Calculated properties

Calculations on Ti2TaWCo8 (P3m1) with PBE yield a volume per atom of 12.3 A^3/atom. Calculations on the Ni1 Pt1 Si2(100) surface (Pmn2₁) (d_slab = 5.2 Å) with PET-OMAD-S (machine-learned potential) yield a surface energy of 1.82 J/m². With HSE06@PBE, we obtain for the Pb2 S1 Se1(100) surface (P4/nmm) (d_slab = 6.4 Å) an ionisation energy of 4.90 eV. With RPBE, we obtain for the N3 Sc2 Y1(010) surface (C2/m) (d_slab = 9.9 Å) an ionisation energy of 2.36 eV. Calculations on Hg3 S2 Se3 Te1 Zn3 (P31m) with PET-OMAD-S+D3(BJ) (machine-learned potential) yield a compression modulus of 61 GPa. With LDA, we obtain for Si substituting for Al (next to 12 Al) in ZnAl2 (P-3m1) (1 in 16) an electronic DOS in a window of about ±0.4 eV centered on the Fermi energy of 0.361 states/eV per atom. With PBE, we obtain for a neutral Si vacancy (site 3 of 4) in Ge3Si7 (C2) (40-atom cell) an average outward breathing displacement of the defect's nearest neighbours of -0.232 angstrom and a maximum atomic displacement in the host lattice of 0.327 angstrom. Calculations on L12 Ni3Fe (Pm-3m) with PBEsol yield a volume per atom of 10.6 A^3/atom. In experiments on Ni3Fe (Pm-3m), the volume is 11.14 Å³/atom (diffraction). With PBEsol, we obtain for the (100) surface of O'3-NaNiO2 (C2/m) (10.0 Å film) a total magnetic moment per atom of 0.25 Bohr magnetons per atom. Calculations on the C1 Ge1 Si2(112̄0) surface (P3m1) (d_slab = 6.9 Å) with PET-OMAD-S (machine-learned potential) yield a surface energy of 0.55 J/m². With PBE0, we obtain for Bi-site Sb (site 2 of 3) in nevskite (BiSe) (16.7% Sb doping) a calculated widest gap in the density of states around E_F of 0.707 eV and a calculated energy gap between occupied and unoccupied states of 0.707 eV. Calculations on a neutral Co vacancy defect in Al3 Co4 Fe1 (Im3̄m) (vs. pure elements, 32 atoms/cell) with MACE-MPA-0 (machine-learned potential) yield an E_form of 1.34 eV. With LDA, we obtain for the Ge2 Sb2 Se5(010) surface (Cm) (d_slab = 5.6 Å) a nearest-neighbor distance averaged over all atoms of 2.538 angstrom, a z_max − z_min of the slab's atomic positions of 3.111 angstrom and a smallest interatomic separation of 2.470 angstrom. With PBE+D3(BJ), we obtain for a 2D sheet of In1 Sb1 Te3 (R3m) (1L nanosheet) an energy of cleavage of 0.46 J/m². Calculations on a neutral Ge vacancy in rutile GeO2 (P42/mnm) (24-atom cell) with WC yield a total spin moment per cell of 3.954 μ_B and a largest single-site spin moment (m_max) of 0.582 μ_B. Calculations on Hf-site Zr in Co7 Ge6 Hf4 (Im3̄m) (12.5% Zr doping) with PBE yield an electronic DOS in a window of about ±0.4 eV centered on the Fermi energy of 0.495 states/eV per atom. With PBEsol, we obtain for the (100) surface of PtNiGeSi (Pmn21) (3.5 Å film) a nearest-neighbor distance averaged over all atoms of 2.358 angstrom, a z_max − z_min of the slab's atomic positions of 2.906 angstrom and a smallest interatomic separation of 2.318 angstrom. Calculations on the Fe2 Ge2 La1(100) surface (I4/mmm) (d_slab = 8.2 Å) with PBEsol (remark: doubtful) yield an electron work function of 4.17 eV. With PBE, we obtain for the epsilon-Fe(0001) surface (d_slab = 21.1 Å) (remark: doubtful) an electron work function of 5.18 eV. In the lab, Fe (Im-3m) shows a work function of 4.65 eV (polycrystal, preferred literature value). With LDA, we obtain for the Al5 Ni2(112̄0) surface (R3̄m) (d_slab = 5.6 Å) an electron work function of 4.44 eV. With HSE06, we obtain for the (100) surface of alpha-cristobalite SiO2 (P41212) (10.0 Å film) a calculated band gap E_g of 3.86 eV. Measurements on bulk SiO2 (quartz, P3121) find a band gap of 9.0 eV (approximate). Calculations on the 2H-SiC(101̄0) surface (10.7 Å layer with hydrogen surface passivation) with PBE (remark: doubtful: it includes the strain energy of another functional's geometry) yield a surface energy γ relative to the bulk crystal and gas-phase H₂ of -0.071 J/m². With PBE+D3, we obtain for a 2D sheet of O1 Sn1 (Pmn2₁) (3-layer stack) an energy of cleavage of 0.39 J/m². Calculations on the C2 Si1 W1(010) surface (Pmn2₁) (d_slab = 13.3 Å) with PBEsol yield a surface energy of 3.05 J/m². Calculations on the Ca1 F4 Sr1(112̄0) surface (R3̄m) (d_slab = 7.9 Å) with HSE06@PBE yield an ionisation energy of 8.46 eV. With r2SCAN, we obtain for Co1 Ni3 O6 (R3) an electronic DOS in a window of about ±0.4 eV centered on the Fermi energy of 0.342 states/eV per atom, a degree of spin polarisation around E_F of 97.23 % and a largest single-site spin moment (m_max) of 1.247 μ_B. With PET-OMat-S (machine-learned potential), we obtain for B31 RhGe a volume per atom of 15.5 A^3/atom. In the lab, it shows a volume of 15.01 Å³/atom (diffraction). With LDA, we obtain for the Ni2 Pd1 Pt1 Si2(112̄0) surface (P3m1) (d_slab = 3.9 Å) a nearest-neighbor distance averaged over all atoms of 2.281 angstrom, a z_max − z_min of the slab's atomic positions of 2.632 angstrom and a smallest interatomic separation of 2.215 angstrom. Calculations on a (11-20) film of HfB2 (about 8 Å thick) with rev-vdW-DF2 yield a calculated band gap E_g of 0.00 eV. With PET-OMat-S (machine-learned potential), we obtain for the (11-20) surface of AgTaO3 (R-3c) (5.5 Å film) a surface energy of 0.51 J/m². Calculations on the K3 P1(0001) surface (P6₃/mmc) (d_slab = 5.1 Å) with PBE yield a nearest-neighbor distance averaged over all atoms of 3.417 angstrom, a z_max − z_min of the slab's atomic positions of 3.533 angstrom and a smallest interatomic separation of 3.300 angstrom. With LDA, we obtain for a 2D sheet of Cl6 Pb1 Ti1 (R3) (2-layer stack) an energy of cleavage of 0.17 J/m².